DFT (LDA) predicts that NaCl-type LaN has a compression modulus of 137 GPa. Experimentally, it has a bulk modulus of 135.5 GPa (powder, high-pressure XRD). DFT-PBEsol gives CsVO$_2$ [P4/mmm] (remark: not the ground state) a formation energy per atom of -0.23 eV/atom. PW91 predicts that a two-dimensional structure of AlCl3 (biaxially strained in plane by +3%) (remark: without LO-TO splitting) has a top zone-centre optical mode of 460 cm-1. AM05 gives hexagonal NbB$_2$ (at 10 gigapascals) a mean atomic volume of 8.8 Å³ per atom. DFT (LDA) gives CaZnHf$_2$O$_6$ [P4/mmm] (remark: doubtful: the gap is so narrow that the bands may be crossed or inverted) a calculated energy band gap of 0.09 eV. DFT-PBEsol gives half-Heusler ZrNiSn (-1% biaxial strain parallel to (001)) a strain energy of 3.527 meV atom⁻¹ and an average in-plane stress (tensile positive) of -3.015 GPa. PBE+D3(BJ) gives ordered SnS$_{1.5}$Se$_{0.5}$ [P3m1] a compression modulus of 35 GPa. DFT-PBE gives InGa$_3$Al$_2$N$_6$ [P$\bar{4}$m2] (+1.5% biaxial strain parallel to (001)) a mean atomic volume of 12.2 Å³ per atom. rSCAN predicts that CdAl$_4$O$_7$ [C2/c] has an average electron effective mass of 0.42 m_e. PET-OMat-S (machine-learned potential) predicts that Zn$_2$VAsO$_7$ [C2/m] (ordering with C2/m symmetry, 100% of pairs unlike) has a mean atomic volume of 12.5 Å³ per atom. DFT-PBEsol gives Hg3Zn3S5Se [P3m1] (remark: doubtful: the gap is so narrow that the bands may be inverted) a directional harmonic mean hole mass ⟨1/m$_h$*⟩⁻¹ of 0.123 m_e. PET-OMat-S (machine-learned potential) gives cubic BaTiO3 [Pm-3m] (+1.5% biaxial strain in the (110) plane, other dimensions held) a strain energy of 6.971 meV atom⁻¹ and an average in-plane stress (tensile positive) of 5.461 GPa. MACE-MPA-0 (machine-learned potential) predicts that SrAl$_2$NbO$_6$ [P$\bar{3}$m1] has a stiffness matrix element C44 of 97.13 GPa. DFT-PBEsol predicts that MnWSn [P6$_3$/mmc] has a calculated energy band gap of 0.00 eV. revPBE gives Cd2C [Fm-3m] a density of states within about 0.2 eV of the Fermi energy of 0.117 states/eV per atom. DFT-PBE predicts that InBiGe$_2$P$_4$ [I$\bar{4}$] has a crystal density of 5.046 g/cm3, an average nearest-neighbor distance of 2.474 Å, an a-axis length of 6.487 Å, a unit cell dimension c of 9.275 Å and a mean distance d$_{avg}$ of the 4 nearest atoms from the In site of 2.720 Å. DFT-PBE predicts that NiAs-type CrSb [P63/mmc] has a mean atomic volume of 20.6 Å³ per atom. When CrSb (P63/mmc) is measured, the volume is 19.88 Å³/atom (diffraction). PW91 predicts that InAsAl2N4 [P-42m] has a mean atomic volume of 13.1 Å³ per atom. PET-OMat-S+D3(BJ) (machine-learned potential) gives Al$_4$B$_3$P$_7$ [Cm] a modulus of rigidity (Hill average) of 69.25 GPa, a Hill-averaged Young's modulus of 172.0 GPa, a ν$_H$ of 0.242, an empirically predicted hardness H$_V$ of 10.46 GPa, a longitudinal wave velocity of the polycrystalline aggregate of 8.779 km/s and a shear sound speed (polycrystalline) of 5.123 km/s. DFT-PBE predicts that NbW$_2$Mo [P2/m] (-1% biaxial strain parallel to (001)) has a mean atomic volume of 16.3 Å³ per atom. PET-MAD-S 1.6 (machine-learned potential) gives Sc$_3$CoC$_4$ [Immm] (biaxially strained by +4.5% in the (001) plane, cell otherwise fixed) a strain energy of 54.13 meV atom⁻¹ and an average in-plane stress (tensile positive) of 16.33 GPa. PET-MAD-S 1.6 (machine-learned potential) gives Hf5ZrN6 [P-6m2] (-2% biaxial strain in the (0001) plane) a strain energy of 15.38 meV atom⁻¹ and an average in-plane stress (tensile positive) of -11.43 GPa. rev-vdW-DF2 predicts that ordered GeS$_{0.5}$Se$_{0.5}$ [Pmn2$_1$] (uniaxially strained by -0.5% along [100]) has a calculated energy band gap of 0.78 eV. Measurements on unstrained GeS0.5Se0.5 (alloy, Pnma) find a band gap of 1.28 eV (optical absorption). DFT (LDA) predicts that SrPbSnTiO$_6$ [I$\bar{4}$] (-1.5% biaxial strain parallel to (100)) has a mean atomic volume of 12.0 Å³ per atom.